First-principles data

ordered GeS0.5Se0.5 [#123] by GGA-PBEsol => volume 20.3 Å³/atom
Al4B3GaP8 [#8] by GGA-PBEsol => volume 16.9 Å³/atom
N2Sc3Y [#194], (0001) plane strained biaxially by +1.2% by PET-MAD-S 1.6 (machine-learned potential) => volume 17.1 Å³/atom
NaPtTl2F6 [I4/mmm] by SevenNet-0 (machine-learned potential) (remark: doubtful) => volume 16.8 Å³/atom
Al4Ga2N3P3 [#8] by PET-OMAD-S (machine-learned potential) => volume 15.0 Å³/atom
C8H10N2O3 [#9], at p = 2 GPa by r2SCAN+D3(BJ) => volume 8.2 Å³/atom; vs measured: C8H10N2O3 (Cc) at ambient pressure: volume = 10.17 Å³/atom (223 K, diffraction)
SnGe3C2 [P3m1] by r2SCAN meta-GGA => volume 17.0 Å³/atom
LiNaO4PTl [#82] by WC => volume 13.2 Å³/atom
Ge4Ni3PtRh4 [#215], at p = 6 GPa by GGA-PBEsol => volume 14.2 Å³/atom
NaScTe2 [#194] by HSE06 hybrid DFT => volume 29.3 Å³/atom
Ag3Mg5 [#65] by optPBE-vdW => volume 19.3 Å³/atom
Co2N (dicobalt nitride) [#60] by GGA-PBEsol => volume 8.8 Å³/atom; vs measured: Co2N (Pnnm): volume = 9.52 Å³/atom (diffraction)
NV4 [#221] by MS-PBEl => volume 12.1 Å³/atom
C28H18N2O2 [P21/c], at 6 GPa by MACE-MPA-0+D3(BJ) (machine-learned potential) => volume 7.9 Å³/atom; vs measured: C28H18N2O2 (P21/c) at ambient pressure: volume = 9.75 Å³/atom (296 K, diffraction)
Hg2S2SeTe3Zn4 [#8] by GGA-PBEsol => volume 26.1 Å³/atom
Gd6GeSe2Te3 [#12] by MACE-MPA-0 (machine-learned potential) (remark: not the ground state) => volume 28.0 Å³/atom
B5PAs3Sb [R3m], -0.5% biaxial strain in the (0001) plane by MACE-MPA-0 (machine-learned potential) => volume 14.2 Å³/atom
Cd2Pb3S3Se2 [#44] by GGA-PBEsol => volume 31.9 Å³/atom
CoGaSc2 [#123] by GGA-PBEsol => volume 16.5 Å³/atom
Bi3O2Pb7 [#139] by HSE03 => volume 28.3 Å³/atom
BaCaMg4P4 [#67] by GGA-PBEsol => volume 22.2 Å³/atom
NbSiV2 [#40], (100) plane strained biaxially by -0.5% by PET-MAD-S 1.6 (machine-learned potential) => volume 14.0 Å³/atom
LuMn2Sn2 [I4/mmm], -1.5% biaxial strain in the (100) plane by MACE-MPA-0 (machine-learned potential) (remark: not the ground state) => volume 20.1 Å³/atom
chalcopyrite silver aluminum sulfide, (100) plane strained biaxially by +1% by GGA-PBEsol => volume 20.9 Å³/atom; vs measured: unstrained AgAlS2 (I-42d): volume = 20.80 Å³/atom (diffraction)